* Pt4FeMn3 in P4/mmm, No. 123, lattice parameters set to Mn3FeCo4 values: r2SCAN net magnetic moment μ 2.08 μB per atom
* CaZnSi in P63/mmc, -2.25% biaxial strain in the (0001) plane: r2SCAN a 4.103 Å, unit-cell edge length c 8.461 Å, D_calc 3.596 g/cc, average nearest-neighbor distance ⟨dNN⟩ 2.638 Å, shortest bond length from Zn to its first coordination sphere 2.369 Å, longest Zn–neighbour distance in the first coordination sphere 2.369 Å
* TaTiVO6 in P42nm, No. 102: PET-OMat-S (machine-learned potential) volume 11.2 Å3/atom
* Ni5Fe2V in I4/mmm, No. 139: rev-vdW-DF2 (remark: doubtful) calculated energy band gap 0.00 eV
* PdPt2Sb2 in R-3m, +2% uniaxial strain along [11-20]: PBEsol volume 19.6 Å3/atom
* CuPTe3 in Cmc21, No. 36, lattice parameters set to CuAsTe3 values: LDA electronic DOS in a window of about ±0.2 eV centered on the Fermi energy 0.128 states/eV per atom
* Pb3Mg2Se2Te3 in Immm: r2SCAN electron effective mass m* 0.29 m_0
* SnFeMn2 in P4/mmm, No. 123, lattice parameters set to Mn2FeGe values: PBEsol+SOC electronic DOS in a window of about ±0.2 eV centered on the Fermi energy 0.648 states/eV per atom, largest atomic spin magnetic moment 1.919 μB, highest atom-resolved orbital moment mL in absolute value 0.048 μB
* Co2Ta in Fd-3m, No. 227, (001) in-plane biaxial strain of +1.5%, no out-of-plane cell relaxation: HISS net magnetic moment μ 1.44 μB per atom
* In3Te4 in C2/m, No. 12: BEEF-vdW electronic DOS in a window of about ±0.2 eV centered on the Fermi energy 0.295 states/eV per atom
* PdBaSe2O6 in C2/c, No. 15: HSE06 volume 17.6 Å3/atom
* VLaGeN in P4/nmm, No. 129, lattice parameters set to LaNiGeN values: vdW-DF3-opt2 calculated energy band gap 0.00 eV
* Sn2Cs2STe2 in C2/m, No. 12: r2SCAN mean first-shell distance ⟨R⟩ for the Sn site 2.565 Å
* CH6BF4N3 in R3m, No. 160, at a pressure of 3 GPa: HSE06+D3 (remark: doubtful: the pseudopotential, basis or grid may have caused an error) a 7.249 Å, unit-cell edge length c 7.821 Å, D_calc 2.056 g/cc, volume change -11.66 %; vs lab value: CH6BF4N3 (R3m) at ambient pressure: a = 7.452, c = 9.105 Å (diffraction)
* Pb7S3Se3Te in R3m, No. 160: PBEsol (remark: doubtful: the gap is so narrow that the bands may be inverted) hole eff. mass (directional harmonic avg.) 0.104 m_0
* RbMgAgTe2 in I-4m2: PBEsol+D3(BJ) (remark: doubtful) hole eff. mass (directional harmonic avg.) 0.837 m_0